DFT results

DFT-PBE run on ordered Zr₀.₅Ti₀.₅Si₂ (Amm2, #38), at 4 GPa finished: D(E) averaged from about 0.2 eV below to about 0.2 eV above E_F = 0.222 states/eV per atom
DFT-PBEsol run on Hf4Sn2SiGeO16 (P-4m2), -3% uniaxial strain along [100] (remark: doubtful: the cells may differ in a second way, such as a distortion that only some of them made, so their differences needn't come from the stated change) finished: average volume per atom = 12.0 Å³ per atom
DFT-PBEsol run on ScNbO4 (Cmmm), +2.25% shear strain between [001] and [100] finished: CBM effective mass = 0.82 m0
PET-OMat-S (machine-learned potential) run on Ti2AgIn (P4mm), -1% uniaxial strain along [100] finished: frequency of the lowest Γ-point optical mode (negative values denote imaginary frequencies) = 109.2 1/cm
DFT-PBE run on ZnGeN₂ (R3m, #160) (remark: doubtful: it includes the strain energy of another functional's geometry) finished: enthalpy of formation = 0.03 eV atom⁻¹
LAK run on GeSi₂C₂Sn (Imm2, #44), at 3 GPa finished: calculated band gap E_g = 0.00 eV
optB88-vdW run on rock-salt GeS (Fm-3m) finished: average volume per atom = 20.8 Å³ per atom [lab value: GeS (Pnma): volume 20.48 Å³/atom (diffraction)]
DFT-PBEsol run on Ba₃SrCo₄O₁₂ (barium strontium cobalt oxide) (Pm, #6), spins ferromagnetic finished: lattice parameter a = 4.730 Å, b = 5.551 Å, unit-cell parameter c = 9.564 Å, calculated density = 6.133 g/cm^3, ⟨d_NN⟩ = 2.029 Å, β (conventional cell) = 91.28 °
DFT (r2SCAN) run on IrPtNi2Si4 (Pm) finished: average volume per atom = 13.4 Å³ per atom
DFT-PBE run on WNiSi (tungsten nickel silicide) (Amm2, #38), +1.5% shear strain between [010] and [100] finished: D(E) averaged from about 0.4 eV below to about 0.4 eV above E_F = 0.610 states/eV per atom, elastic strain energy = 1.012 meV/atom, shear stress component = 1.714 GPa
PBE+D3(BJ) run on Li2AuSb (F-43m) finished: D(E) averaged from about 0.2 eV below to about 0.2 eV above E_F = 0.075 states/eV per atom
DFT (LDA) run on ordered SnS₀.₅Se₀.₅, freestanding sheet finished: calculated minimum direct band gap = 1.021 eV
DFT-PBEsol run on HPTe3 (R-3) finished: enthalpy of formation = 0.29 eV atom⁻¹
DFT (r2SCAN) run on Cs2PdI6 (I4/mmm) finished: lattice parameter a = 9.123 Å, unit-cell parameter c = 9.207 Å, calculated density = 4.913 g/cm^3, ⟨d_NN⟩ = 3.000 Å [lab value: a = 8.987, c = 9.24 Å (single crystal, single-crystal X-ray diffraction)]
DFT (r2SCAN) run on K₂TaNbO₆ (potassium tantalum niobium oxide) (R3m, #160), +2.25% biaxial strain in the (0001) plane, other dimensions held finished: CBM effective mass = 1.25 m0
PBE+D3(BJ) run on Ga₃As₂Bi (I4̄m2, #119) finished: average volume per atom = 25.9 Å³ per atom
GW (G0W0 from PBE) run on Na₂S (sodium sulfide) (P6₃/mmc, #194) finished: calculated band gap E_g = 3.15 eV
GW (G0W0 from PBE) run on wurtzite InP, -1% uniaxial strain along [0001] finished: calculated minimum direct band gap = 1.218 eV [lab value: InP (P63mc): band gap 1.42 eV (nanostructure, 300 K, photoluminescence)]
DFT-PBEsol run on K₂OsCl₄Br₂ (Imm2, #44), at 2 GPa finished: lattice parameter a = 6.839 Å, b = 9.479 Å, unit-cell parameter c = 6.796 Å, calculated density = 4.297 g/cm^3, ⟨d_NN⟩ = 2.582 Å, shortest Os–neighbor distance in the first coordination shell = 2.313 Å
DFT-PBEsol run on Nb₄CN₂ (I4/mmm, #139), +1.5% biaxial strain in the (001) plane, other dimensions held finished: D(E) averaged from about 0.2 eV below to about 0.2 eV above E_F = 0.481 states/eV per atom
DFT-PBE run on SnSi3O8 (C2/m) finished: calculated minimum direct band gap = 3.106 eV
DFT-PBE run on intermetallic RuIn₃ (P4₂/mnm, #136), -3% uniaxial strain along [110] finished: avg. transverse strain ε_T = 0.926 %
DFT-PBEsol run on WIrO₆ (tungsten iridium oxide) (P4/mmm, #123) finished: D(E) averaged from about 0.2 eV below to about 0.2 eV above E_F = 0.391 states/eV per atom
PBE0 run on NaSc₂FeO₆ (sodium scandium iron oxide) (R3̄, #148) finished: magnetic moment = 0.30 μB/atom
PET-OMat-S (machine-learned potential) run on intermetallic Ni₂CoPd (P4/mmm, #123) finished: single-crystal elastic constant C44 = 109.3 GPa, Voigt-Reuss-Hill Poisson ratio ν_VRH = 0.308, longitudinal wave speed c_L in a polycrystal = 5.533 km s⁻¹, polycrystalline shear wave velocity = 2.913 km s⁻¹, θ_D from the mean sound velocity = 423.6 K
revPBE run on PtSe₂ (platinum selenide), freestanding sheet finished: E_vac − E_CBM = 4.36 eV
DFT (LDA) run on TiMo₃CN₃ (P3m1, #156), +1.12% shear strain between [1-100] and [0001] finished: D(E) averaged from about 0.2 eV below to about 0.2 eV above E_F = 0.303 states/eV per atom, elastic strain energy = 1.013 meV/atom, shear stress component = 2.940 GPa
PBE+D3(BJ) run on rutile GeO₂, at 8 GPa (remark: doubtful) finished: bulk modulus K = 259 GPa [lab value: GeO2 (tetragonal, P42/mnm) at ambient pressure: bulk modulus 259 GPa]
DFT-PBE run on ScBiMn₂O₆ (scandium bismuth manganese oxide) (R3, #146), +2.4% uniaxial strain along [0001] finished: maximum atom-resolved spin moment = 3.516 Bohr magnetons
rigid-ion Morse (force field) run on ordered Mg₀.₇₅Zn₀.₂₅O (Cmmm, #65), -3% biaxial strain in the (001) plane finished: average volume per atom = 9.0 Å³ per atom
RPBE run on ordered Sn₀.₅Si₀.₅O₂ (Cc, #9) (remark: doubtful: it includes the strain energy of another functional's geometry) finished: enthalpy of formation = -1.89 eV atom⁻¹
DFT (LDA) run on MgGeO₃ (R3̄, #148), on the lattice of MgSiO3 finished: calculated band gap E_g = 5.28 eV [lab value: unstrained MgGeO3 (Pbca): optical gap 5.68 eV (polycrystal, 295 K, diffuse reflectance)]